| Formula | Symmetry | Case | Method | Result | measured |
|---|---|---|---|---|---|
| rhombohedral BiSbAs2 | R3m, rhombohedral | - | LDA | min. optical phonon freq. at Γ (imag. as negative) 50.98 cm^-1 | - |
| tetragonal zinc silicon nitride | I-42d, tetragonal | (110)-plane biaxial strain: -2% | HSE | min. optical phonon freq. at Γ (imag. as negative) 188.3 cm^-1 | - |
| monoclinic CaPb2SnTe4 | P2/m, monoclinic | under uniaxial strain of +2.4% in the [001] direction, other dimensions fixed | r²SCAN | min. optical phonon freq. at Γ (imag. as negative) -37.70 cm^-1 | - |
| orthorhombic Y3GaO6 | Cmc21, orthorhombic | under 12 GPa pressure | GGA-PBEsol | min. optical phonon freq. at Γ (imag. as negative) 93.98 cm^-1; direction-averaged optical dielectric constant 4.236; directionally averaged long-wavelength refractive index 2.058 | - |
| tetragonal Al7NP6 | I-4m2, tetragonal | constrained to the Ga7NP6 lattice | GGA-PBEsol | min. optical phonon freq. at Γ (imag. as negative) 77.09 cm^-1 | - |
| LuTeCl | P4/nmm | on the lattice of CeTeCl | SevenNet-l3i5 (machine-learned potential) | min. optical phonon freq. at Γ (imag. as negative) -53.65 cm^-1 | - |
| orthorhombic MnPt5 | Cmmm, orthorhombic | - | r²SCAN | min. optical phonon freq. at Γ (imag. as negative) 93.53 cm^-1 | - |
| CuAu-ordered CuInS2 | P-4m2 | +1% biaxial strain in the (100) plane | MACE-MPA-0 (machine-learned potential) | min. optical phonon freq. at Γ (imag. as negative) 67.04 cm^-1 | - |
| orthorhombic Ag4Al | Immm, orthorhombic | under 5 GPa pressure | PET-OMAD-S (machine-learned potential) | min. optical phonon freq. at Γ (imag. as negative) 61.51 cm^-1 | - |
| HP-clinoenstatite magnesium metasilicate | - | -2.25% biaxial strain parallel to (001), zero out-of-plane strain | GGA-PBEsol | min. optical phonon freq. at Γ (imag. as negative) 160.6 cm^-1 | - |
| Mg3ZnS2Se2 | R3m | - | r²SCAN+D3(BJ) | min. optical phonon freq. at Γ (imag. as negative) 41.81 cm^-1; direction-averaged optical dielectric constant 4.426; directionally averaged long-wavelength refractive index 2.104; optical birefringence (extraordinary minus ordinary) -0.024 | - |
| rhombohedral YMgNS | R-3m, rhombohedral | - | r²SCAN+D3(BJ) | min. optical phonon freq. at Γ (imag. as negative) 56.17 cm^-1 | - |
| orthorhombic In2Ga3P2As3 | Imm2, orthorhombic | - | HSE | min. optical phonon freq. at Γ (imag. as negative) 53.00 cm^-1 | - |
| HT-lithium cobaltate | - | - | GGA-PBEsol | min. optical phonon freq. at Γ (imag. as negative) 239.7 cm^-1; direction-averaged lattice contribution to the thermal conductivity at 300 K 27.87 W m-1 K-1; 300 K lattice thermal conductivity (LTC) transverse to the c axis 37.96 W m-1 K-1; c-axis lattice thermal conductivity at 300 K 7.702 W m-1 K-1; mean κ_lat of the monoisotopic crystal at T = 300 K 28.33 W m-1 K-1 | thermal conductivity = 4 W/(m K) (polycrystal, 280 K, steady-state) |
| cubic potassium fluoride | Fm-3m, cubic | (111)-plane biaxial strain: +1.6% | GGA-PBEsol | min. optical phonon freq. at Γ (imag. as negative) 172.5 cm^-1 | - |
| triclinic HgAl2SeTe3 | P1, triclinic | - | r²SCAN | min. optical phonon freq. at Γ (imag. as negative) 38.23 cm^-1 | - |